Calculated properties

NbOsB (P-62m, hexagonal) was studied in DFT-r2SCAN, where its volume per atom equals 12.3 Å^3/atom.

Within DFT-PBE, sodium orthoantimonate (Na<sub>3</sub>SbO<sub>4</sub>) (P2/c, monoclinic) (no spin) is found to have a volume per atom of 12.8 Å^3/atom. Measurements on Na3SbO4 (P2/c) find a volume of 12.21 Å³/atom (diffraction).

Within DFT-r2SCAN, tetragonal Ba<sub>2</sub>CoSi<sub>2</sub>O<sub>7</sub> is found to have a calculated density of 4.55 g/cm³, an E<sub>hull</sub> (compound itself excluded from the hull) of 6 meV atom⁻¹ and a cohesive energy E<sub>c</sub> of 6.06 eV/atom.

Within DFT-r2SCAN, IrGe (P6<sub>3</sub>mc, hexagonal) is found to have a calculated density of 13.92 g/cm³, an E<sub>hull</sub> (compound itself excluded from the hull) of 13 meV atom⁻¹, a cohesive energy E<sub>c</sub> of 5.82 eV/atom and a D(E<sub>F</sub>) of 0.36 per eV per atom.